{"compound": "YAlN2", "space_group": "C2/m", "method": "PET-OMAD-S (machine-learned potential)", "remark": "without LO-TO splitting", "top zone-centre optical mode [cm⁻¹]": 785}
{"compound": "Ga3Al2P3Bi2", "space_group": "R3m", "method": "WC", "density of electronic states g(E) within roughly 0.2 eV on either side of the Fermi level [states/eV per atom]": 0.132}
{"compound": "ZrSnSe2Te2", "system": "atomically thin sheet, in-plane εxx = εyy = -1.5%", "method": "MACE-MPA-0 (machine-learned potential)", "elastic strain energy [meV per atom]": 3.955, "average in-plane stress σ2D (+ tensile, − compressive) [N/m]": -0.933}
{"compound": "Al5NP4", "space_group": "#160", "method": "MACE-MPA-0 (machine-learned potential)", "G_Hill [GPa]": 39.70, "E_VRH [GPa]": 105.3, "elastic tensor component C11 [GPa]": 151.9, "elastic tensor component C12 [GPa]": 77.75, "elastic tensor component C13 [GPa]": 63.78, "elastic tensor component C33 [GPa]": 200.1}
{"compound": "delta-HAlO2", "space_group": "#58", "measured": "HAlO2 (Pmn21): shear modulus = 145.2 GPa (single crystal, Brillouin scattering)", "method": "MACE-MPA-0+D3(BJ) (machine-learned potential)", "G_Hill [GPa]": 156.1, "E_VRH [GPa]": 379.6, "ΔE relative to Pnma [meV per atom]": 19.95}
{"compound": "rock-salt tantalum monocarbide", "space_group": "#225", "measured": "shear modulus = 220 GPa (B1, 300 K), Young's modulus = 560 GPa, C11 = 595 GPa (B1, single crystal, ultrasonics), C12 = 150 GPa (B1, single crystal, neutron data)", "method": "PBE", "density of electronic states g(E) within roughly 0.2 eV on either side of the Fermi level [states/eV per atom]": 0.320, "mean magnitude of the group velocity on the Fermi surface [10⁵ m/s]": 9.473, "G_Hill [GPa]": 216.7, "E_VRH [GPa]": 532.2, "elastic tensor component C11 [GPa]": 719.8, "elastic tensor component C12 [GPa]": 128.9}
{"compound": "MgZn5O6", "space_group": "#157", "system": "(10-10) biaxial strain, ε = -1%", "method": "PBEsol", "elastic strain energy [meV per atom]": 1.404, "half-trace of the in-plane stress tensor (compression negative) [GPa]": -1.738}
{"compound": "molybdenum diselenide (MoSe2)", "system": "atomically thin sheet, in the unit cell of MoS2", "method": "PBEsol", "E_vac − E_VBM [eV]": 5.20}
{"compound": "Mo3CrS4Se4", "space_group": "#156", "system": "uniaxial [11-20] strain of -1.6%", "method": "rVV10", "elastic strain energy [meV per atom]": 2.751, "uniaxial stress (tension positive) [GPa]": -2.826}
{"compound": "ordered Mo0.75W0.25S2", "space_group": "#44", "system": "uniaxial [001] strain of +0.75%", "method": "GFN1-xTB (tight binding)", "average electron effective mass [m_0]": 0.83}
{"compound": "TiVO4", "space_group": "#65", "system": "uniaxial [001] strain of -1%", "method": "PBEsol", "cell volume per atom [Å3/atom]": 10.0}
{"compound": "ordered Ga0.5Al0.5As0.5Sb0.5", "space_group": "#156", "method": "PBE", "average electron effective mass [m_0]": 0.12}
{"compound": "ordered MgS0.875Se0.125", "space_group": "#156", "method": "PBEsol", "average electron effective mass [m_0]": 0.25}
{"compound": "KCuAgI3", "space_group": "#25", "method": "SCAN", "average electron effective mass [m_0]": 0.23}
{"compound": "Fe3Al", "space_group": "Fm-3m", "system": "at 12 GPa", "method": "PBEsol", "cell volume per atom [Å3/atom]": 10.8}
{"compound": "SrMnO3", "space_group": "Pm-3m", "method": "PBEsol", "remark": "not the ground state; doubtful", "density of electronic states g(E) within roughly 0.2 eV on either side of the Fermi level [states/eV per atom]": 0.282, "electron spin polarization in an energy window around EF [%]": 97.44}
{"compound": "ZnGaAlO4", "space_group": "#74", "system": "(001) biaxial strain, ε = +2.4%", "method": "PBEsol", "calculated Eg^dir [eV]": 3.019}
{"compound": "Ba2RuNbO6", "space_group": "#123", "method": "HSE03", "calculated energy gap [eV]": 0.00}
{"compound": "PbMgSSe", "space_group": "R3m", "method": "PBE", "K0 [GPa]": 37}
{"compound": "PbCl2", "system": "sheet", "method": "WC", "electron affinity (EA) [eV]": 4.28}
{"compound": "SnCdTiTe4", "space_group": "#160", "method": "rVV10", "ρ [g/cm^3]": 6.043, "mean distance to the closest neighbouring atom [Å]": 2.898, "lattice parameter a [Å]": 4.195, "average distance from the Cd site to its 3 nearest neighbors [Å]": 2.815}
{"compound": "TiTa4NbC6", "space_group": "Cm", "system": "-4.5% uniaxial strain along [010]", "method": "PBE", "maximum first-shell C–neighbour separation r_max [Å]": 2.279, "mean transverse normal strain [%]": 1.098}
{"compound": "stishovite (silicon dioxide)", "space_group": "#136", "method": "WC", "ΔE relative to P1 [meV per atom]": -106.8}
{"compound": "HfTa2C2Si", "space_group": "#156", "method": "PBE", "density of electronic states g(E) within roughly 0.2 eV on either side of the Fermi level [states/eV per atom]": 0.411}